Calculated properties

DFT-PBEsol gives BaCuGa3 (space group I4mm) (+2.4% biaxial strain in the (001) plane) an electronic DOS in a window of about ±0.2 eV centered on the Fermi energy of 0.442 states/eV per atom, a strain energy of 6.137 meV atom⁻¹ and an average in-plane stress (tensile positive) of 1.950 GPa. evGW0@PBEsol gives trigonal RbIrS2 (space group No. 164) a theoretical direct gap Eg,dir of 2.219 eV. DFT (r2SCAN) predicts that tetragonal W3Ir2Ni (space group No. 123) has a C33 of 492.6 GPa, a C44 of 209.3 GPa, a Poisson's ratio (Hill) of 0.285, an aggregate compressional wave velocity VP of 5.342 km/s, a transverse wave speed cT in a polycrystalline solid of 2.928 km/s and an elastic Debye temperature θD of 400.2 K. rVV10 gives rhombohedral COS (space group No. 160) (at 1.5 GPa) (remark: without LO-TO splitting) a highest-frequency Γ mode without LO–TO splitting of 1959 cm^-1. Experimentally, COS (R3m) has a highest zone-centre phonon of 2004 cm⁻¹ (film, 65 K, infrared transmission at normal incidence). r2SCAN-L gives rhombohedral ordered Cd0.2Hg0.4Zn0.4S (space group No. 160) (at 8 GPa) a theoretical direct gap Eg,dir of 0.689 eV. r2SCAN-L gives hexagonal FeGaO3 (space group No. 194) (parallel spins) a net magnetic moment μ of 1.00 μ_B/atom. As measured, FeGaO3 (orthorhombic Pc2_1n, Pna21) has a saturation moment per atom of 0.09 μB (ceramic, 5 K, vibrating sample magnetometry). PET-OMat-S (machine-learned potential) predicts that LaAg2Ga2 (space group I4/mmm) has a cell volume per atom of 21.5 A^3/atom. MACE-MPA-0 (machine-learned potential) gives Cu2CaGeS2Se2 (space group C2) a ΔHf of -0.69 eV/atom. PET-OMat-S (machine-learned potential) predicts that orthorhombic HfRuSi (space group No. 62) has a ΔHf of -0.91 eV/atom. OFR2 gives rhombohedral ordered ScP0.5As0.5 (space group No. 166) a theoretical VBM–CBM gap of 0.00 eV. DFT-PBEsol predicts that Li2Pb2Se3 (space group C2/m) (on the lattice of Li2Sn2Se3) has an average nearest-neighbor distance of 2.580 angstrom and a mean distance between the lead site and the 5 closest atoms of 2.973 angstrom. B1WC predicts that In4GeP2Te (space group I-42m) has a theoretical VBM–CBM gap of 0.56 eV. DFT-PBEsol predicts that tetragonal CaAgGa6 (space group No. 123) (at 5 GPa) has a cell volume per atom of 18.2 A^3/atom. MACE-MPA-0 (machine-learned potential) gives rhombohedral ordered PbS0.2Se0.4Te0.4 (space group No. 166) (43% unlike-species pairs, R-3m ordering) a ΔHf of -0.50 eV/atom. PET-OMat-S (machine-learned potential) gives orthorhombic FePtNi3 (space group No. 44) (remark: without LO-TO splitting) a highest-frequency Γ mode without LO–TO splitting of 246 cm^-1. DFT (r2SCAN) predicts that rhombohedral In3Al4AsBi6 (space group No. 160) (+1.6% uniaxial strain parallel to [0001]) has an average strain perpendicular to the loading direction of -0.340 %.